{"compound": "Mo4ZrHfN6", "space_group": "P3m1", "system": "(0001) plane strained biaxially by +1.6%", "method": "PBE", "volume [Å³ per atom]": 11.0}
{"compound": "Fe5Co3", "space_group": "Im-3m", "system": "+3% biaxial strain in the (111) plane", "method": "PBEsol", "volume [Å³ per atom]": 11.5}
{"compound": "CuIr", "space_group": "R-3m", "method": "r2SCAN", "remark": "doubtful: it includes the strain energy of another functional's geometry", "formation energy [eV per atom]": 0.09}
{"compound": "Al3Si6N11", "space_group": "P4bm", "method": "HSE06@PBE", "calculated band gap [eV]": 2.44}
{"compound": "HgCd5S6", "space_group": "P3m1", "system": "shear strain of +1.12% between the [0001] and [11-20] directions", "method": "r2SCAN", "calculated smallest direct gap [eV]": 1.045}
{"compound": "BeNiO2", "space_group": "P3m1", "method": "PBE", "density [g/cm³]": 4.737, "mean distance to the nearest neighbour [Å]": 1.725, "lattice constant a [Å]": 2.792, "lattice constant c [Å]": 5.179, "mean distance from the Ni site to its 4 nearest neighbours [Å]": 1.942}
{"compound": "SnZrBa2O6", "space_group": "Fm-3m", "lab value": "BaZr0.5Sn0.5O3 (alloy, Pm-3m): band gap 4.2 eV (UV-vis diffuse reflectance at room temperature)", "method": "PBE0@PBE", "calculated smallest direct gap [eV]": 6.870}
{"compound": "orthorhombic NiGe", "system": "uniaxial strain ε = +2% along [010]", "lab value": "unstrained NiGe (Pnma): volume 13.40 Å³/atom (diffraction)", "method": "LDA", "volume [Å³ per atom]": 12.7}